{"formula": "Si₅CGe₄", "sg": "R3m", "case": "+2% biaxial strain in the (0001) plane", "xc": "GFN1-xTB (tight binding)", "density of states within about 0.2 eV of the Fermi level [states/eV per atom]": 0.054, "energy relative to the unstrained cell [meV/atom]": 9.669, "mean in-plane stress, positive in tension [GPa]": 3.681}
{"formula": "L12 TaIr3", "sg": "Pm-3m", "xc": "RPBE", "density of states within about 0.2 eV of the Fermi level [states/eV per atom]": 0.367, "mean Fermi velocity [10⁵ m/s]": 5.946}
{"formula": "Sn₂Cu", "sg": "Cmmm", "xc": "rev-vdW-DF2", "density of states within about 0.2 eV of the Fermi level [states/eV per atom]": 0.440}
{"formula": "In₂Mn₃Re₃C₂", "sg": "P4̄m2", "xc": "SCAN", "remark": "not the ground state", "density of states within about 0.2 eV of the Fermi level [states/eV per atom]": 0.697, "spin polarisation near the Fermi level [%]": -19.88, "largest spin moment on one atom [μB]": 3.269}
{"formula": "NdTlTe₂", "sg": "R3̄m", "xc": "GGA-PBEsol", "density of states within about 0.2 eV of the Fermi level [states/eV per atom]": 1.491, "mean Fermi velocity [10⁵ m/s]": 0.846, "spin polarisation near the Fermi level [%]": 95.46, "largest spin moment on one atom [μB]": 3.023}
{"formula": "NbBiSr₂O₆", "sg": "P4/mmm", "xc": "PW91", "density of states within about 0.2 eV of the Fermi level [states/eV per atom]": 0.121}
{"formula": "cubic perovskite BiFeO₃", "xc": "r²SCAN", "density of states within about 0.2 eV of the Fermi level [states/eV per atom]": 0.404, "spin polarisation near the Fermi level [%]": -43.41, "largest spin moment on one atom [μB]": 3.360, "measured": "BiFeO3 (R3c): ordered moment 3.9 μB (for Fe, give or take 0.2, including the spin that spreads onto neighbouring oxygen, at 5 K, by inelastic neutron scattering, on a single crystal)"}
{"formula": "Ni₆GeSi", "sg": "P4/mmm", "case": "-1% biaxial strain in the (001) plane", "xc": "GGA-PBEsol", "remark": "doubtful: the average over energy may be far from the value at the Fermi level itself, and can even change the other way", "density of states within about 0.2 eV of the Fermi level [states/eV per atom]": 0.454}
{"formula": "TiSi", "sg": "Cmmm", "case": "+1% uniaxial strain along [001]", "xc": "DFT-LDA", "density of states within about 0.2 eV of the Fermi level [states/eV per atom]": 0.547, "energy relative to the unstrained cell [meV/atom]": 0.681, "uniaxial stress, positive in tension [GPa]": 1.839}
{"formula": "cubic perovskite BaMoO3", "sg": "Pm-3m", "xc": "DFT-LDA", "density of states within about 0.2 eV of the Fermi level [states/eV per atom]": 0.392}
{"formula": "Sn₂NiCu₃Ag₂", "sg": "Amm2", "case": "+2% biaxial strain in the (001) plane", "xc": "GGA-PBEsol", "density of states within about 0.2 eV of the Fermi level [states/eV per atom]": 0.409, "mean in-plane stress, positive in tension [GPa]": 2.613}
{"formula": "W₂Ta₃C₅", "sg": "C2/m", "xc": "WC", "density of states within about 0.2 eV of the Fermi level [states/eV per atom]": 0.361}
{"formula": "SnSb2S2Te2", "sg": "I-4m2", "xc": "GGA-PBE", "density of states within about 0.2 eV of the Fermi level [states/eV per atom]": 0.364}
{"formula": "Ta₃Ge₂Si", "sg": "P3̄m1", "xc": "DFT-LDA", "density of states within about 0.2 eV of the Fermi level [states/eV per atom]": 0.668}
{"formula": "β-ZnNi", "sg": "Pm3̄m", "xc": "PW91", "density of states within about 0.2 eV of the Fermi level [states/eV per atom]": 0.578, "mean Fermi velocity [10⁵ m/s]": 4.843}
{"formula": "anti-CdI2-type Ta₂C", "xc": "GGA-PBEsol", "density of states within about 0.2 eV of the Fermi level [states/eV per atom]": 0.234, "mean Fermi velocity [10⁵ m/s]": 4.383}